Simulation summary

Crystal, Space group, Case, Theory, Remark, Result, measured
Cd3TeSe2, P3m1, "start: r²SCAN, carriers: electrons", G0W0 from r2SCAN, -, electron effective mass m* from single-shot GW along the axis of smallest mass 0.10 m_e; electron effective mass m* from one-shot GW along the axis of largest mass 0.12 m_e; assured electron density-of-states effective mass (G0W0) 0.11 m_e; n-type Fermi surface complexity factor Nv*K* from G0W0 0.9; assured electron Fermi-surface complexity factor Nv*K* at the G₀W₀ level 0.9, -
lanthanum bismuth telluride (LaBi3Te6), R3m, -, r2SCAN+rVV10, -, D_calc 7.04 g/cc; decomposition energy (negative if stable) 50 meV atom⁻¹; cohesive energy 3.29 eV/atom, -
Ba5SbTe2I2, C2/m, -, r2SCAN+rVV10, -, D_calc 5.07 g/cc; decomposition energy (negative if stable) 6 meV atom⁻¹; cohesive energy 4.03 eV/atom; DOS at the Fermi level 0.29 per eV per atom, -
Y3AlS6, Cmc21, -, r2SCAN+rVV10, -, shear modulus 34 GPa; E-modulus 87 GPa, -
cubic SrTiO3, Pm-3m, gap: own, "MPB, on r2SCAN with the gap of VASP's r2SCAN", -, shortest wavelength with anomalous dispersion in a waveguide 844 nm, -
yttrium gallium telluride (Y3GaTe2), Immm, -, Boltzmann equation in r2SCAN, "without scattering by electrons; metallic, and in good metals electrons carry most of the heat; the lattice part leaves out scattering by electrons, so may be too high", "max/min LTC anisotropy at 300 K (DFT-r2SCAN + BTE) 1.30; worst-direction phonon thermal conductivity kph at 300 K (Boltzmann transport, r2SCAN) 11.89 W/mK; Tr(κL)/3 at 300 K from DFT (r2SCAN) and the Boltzmann transport equation 13.41 W/mK; mean phonon thermal conductivity κph at 300 K and 20 nm grain size calculated with the r2SCAN functional 5.15 W/mK", -
hexagonal InGaO3, P63/mmc, -, r2SCANh, -, formation energy -2.0 eV/atom, -
wurtzite InAs, P63mc, -, HSE06+D3, -, mean atomic volume 27 Å³/atom, InAs (F-43m): volume = 27.79 Å³/atom (diffraction)
platinum iridium telluride (PtIrTe3), R-3m, -, r2SCAN+D4, -, incompressibility 64 GPa, -
hexagonal Co2Ge, P63/mmc, -, r²SCAN, -, rms Fermi velocity 2.29 10⁵ m/s, -
Ac-Hg compound AcHg2, P6/mmm, -, r²SCAN, -, D_calc 11.92 g/cc; decomposition energy (negative if stable) -43 meV atom⁻¹; cohesive energy 2.06 eV/atom; DOS at the Fermi level 0.70 per eV per atom, -
niobium germanide (Nb3Ge2), P4/mbm, -, r2SCAN+rVV10, -, "ωp (E ∥ a) 4.16 eV; unscreened plasma frequency along b 4.16 eV; ωp,c 2.59 eV; maximum plasma frequency over all directions 4.16 eV", -